First-principles data

formula  symmetry  system  method  V/N [A^3/atom]  measured
KHS  P21/m  biaxially strained by -2.4% in the (001) plane  PET-OMAD-S (machine-learned potential)  21  -
Ti2CoAl3  R-3m  -  DFT (PBEsol)  14  -
scheelite-type ScVO4  -  -  vdW-DF2  11  ScVO4 (I41/amd): volume 11.72 Å³/atom (diffraction)
defect chalcopyrite CdIn2Te4  I-4  -  r2SCAN meta-GGA  36  volume 34.10 Å³/atom (diffraction)
K2SrMg2S4  C2/m  -  DFT (PBEsol)  26  -
NiCu2  I4/mmm  -2.4% uniaxial strain along [110]  DFT (PBEsol)  11  -
tetragonal perovskite KNbO3  -  -  r2SCAN meta-GGA  13  volume 12.98 Å³/atom (diffraction)
Ba2Zn2Sb2O  P63/mmc  -  r2SCAN+D3(BJ)-ATM  26  -
Ti2Ru  P-3m1  -  WC  15  -
ZrGeO4  Cmmm  biaxially strained by -1.5% in the (010) plane  MACE-MPA-0 (machine-learned potential)  11  unstrained ZrGeO4 (I41/a): volume 10.41 Å³/atom (diffraction)
NaLi2AcP2  P-3m1  -  DFT-LDA  19  -
Rb2CsIrO6  Fm-3m  -  HSE06 hybrid DFT  21  -